First-principles data

PET-MAD-S 1.6 (machine-learned potential) predicts that Ga2SnS in I-42d, No. 122 has an elastic constant C44 of 26.78 GPa, a highest zone-centre vibration of the computed cell of 241.6 cm⁻¹, a Poisson's ratio (Hill average) of 0.300, a longitudinal speed of sound in a polycrystal of 3.977 km/s, a transverse speed of sound in a polycrystal of 2.127 km/s and an elastic Debye temperature of 241.2 K. PET-MAD-S 1.6 (machine-learned potential) gives In2Ga3AlP6 in P-4m2 an elastic constant C44 of 55.34 GPa, a Poisson's ratio (Hill average) of 0.261, a Vickers hardness (empirical estimate) of 6.398 GPa, a longitudinal speed of sound in a polycrystal of 5.654 km/s, a transverse speed of sound in a polycrystal of 3.217 km/s and an elastic Debye temperature of 379.8 K. HSE06 gives BaLaPt2Zn2 in P-3m1 an elastic constant C44 of 16.21 GPa, a Poisson's ratio (Hill average) of 0.403, a longitudinal speed of sound in a polycrystal of 3.009 km/s, a transverse speed of sound in a polycrystal of 1.213 km/s and an elastic Debye temperature of 140.6 K. MACE-MPA-0 (machine-learned potential) predicts that ordered Mg0.6Zn0.4O in R-3m, No. 166 has an elastic constant C44 of 65.17 GPa, a Poisson's ratio (Hill average) of 0.282, a longitudinal speed of sound in a polycrystal of 7.485 km/s, a transverse speed of sound in a polycrystal of 4.124 km/s and an elastic Debye temperature of 638.2 K. PBEsol predicts that InSnSb in P63mc has an elastic constant C44 of 29.78 GPa, a Poisson's ratio (Hill average) of 0.294, a longitudinal speed of sound in a polycrystal of 3.117 km/s, a transverse speed of sound in a polycrystal of 1.684 km/s and an elastic Debye temperature of 182.4 K. rVV10 gives TiZr3S5Se3 in P3m1, No. 156 an elastic constant C44 of 6.19 GPa and a Poisson's ratio (Hill average) of 0.279. PBEsol gives SrNi2Cu3 in P6/mmm, No. 191 an elastic constant C44 of 64.46 GPa, a Drude plasma energy (mean over directions) of 4.290 eV, a Drude plasma energy (in the basal plane) of 4.334 eV, a Drude plasma energy (along c) of 4.201 eV, a resistivity times mean free path, ρλ (mean over directions) of 13.15 10⁻¹⁶ Ω m² and a resistivity times mean free path, ρλ (in the basal plane) of 12.56 10⁻¹⁶ Ω m². PET-OMAD-S (machine-learned potential) predicts that ZrCuAl5 in P4/mmm, No. 123 has an elastic constant C44 of 45.30 GPa, a Poisson's ratio (Hill average) of 0.296, a longitudinal speed of sound in a polycrystal of 6.122 km/s, a transverse speed of sound in a polycrystal of 3.292 km/s and an elastic Debye temperature of 430.7 K. PET-OMat-S (machine-learned potential) predicts that PdNi8 in I4/mmm, No. 139 has an elastic constant C44 of 118.0 GPa, a Poisson's ratio (Hill average) of 0.312, a longitudinal speed of sound in a polycrystal of 5.756 km/s, a transverse speed of sound in a polycrystal of 3.012 km/s and an elastic Debye temperature of 446.6 K. PBEsol gives Li3TaS4 in P-43m an elastic constant C44 of 3.52 GPa, a Poisson's ratio (Hill average) of 0.258, a longitudinal speed of sound in a polycrystal of 2.847 km/s, a transverse speed of sound in a polycrystal of 1.626 km/s and an elastic Debye temperature of 178.7 K. PET-MAD-S 1.6 (machine-learned potential) gives ordered Ta0.2Nb0.8 in I4/m, No. 87 an elastic constant C44 of 15.88 GPa, a Poisson's ratio (Hill average) of 0.424, a longitudinal speed of sound in a polycrystal of 3.655 km/s, a transverse speed of sound in a polycrystal of 1.326 km/s and an elastic Debye temperature of 170.4 K. Experiment gives Ta0.2Nb0.8 (alloy, Im-3m) a Debye temperature of 257 K (calorimetric, low-temperature specific heat). SevenNet-0 (machine-learned potential) gives LaY2ZrO in P4/mmm, No. 123 (remark: doubtful: it relaxed to a cell whose proportions differ from the given one's by over 8%) an elastic constant C44 of 21.87 GPa, a Poisson's ratio (Hill average) of 0.344, a longitudinal speed of sound in a polycrystal of 4.054 km/s, a transverse speed of sound in a polycrystal of 1.980 km/s and an elastic Debye temperature of 226.6 K. PET-OMat-S (machine-learned potential) predicts that Ti2Ir in I4/mmm, No. 139 has an elastic constant C44 of 119.6 GPa, a Poisson's ratio (Hill average) of 0.282, a longitudinal speed of sound in a polycrystal of 5.311 km/s, a transverse speed of sound in a polycrystal of 2.928 km/s and an elastic Debye temperature of 389.9 K. PBEsol predicts that In6AlSb7 in R3m, No. 160 has an elastic constant C44 of 19.03 GPa, a Poisson's ratio (Hill average) of 0.291, a Vickers hardness (empirical estimate) of 3.227 GPa, a longitudinal speed of sound in a polycrystal of 3.628 km/s, a transverse speed of sound in a polycrystal of 1.971 km/s and an elastic Debye temperature of 202.5 K. PET-OMat-S (machine-learned potential) predicts that PdCo3GeSi3 in R3 has an elastic constant C44 of 69.83 GPa, a Poisson's ratio (Hill average) of 0.325, a longitudinal speed of sound in a polycrystal of 6.059 km/s, a transverse speed of sound in a polycrystal of 3.083 km/s and an elastic Debye temperature of 447.9 K. PBEsol gives La2CuAg in R3m, No. 160 an elastic constant C44 of 11.11 GPa.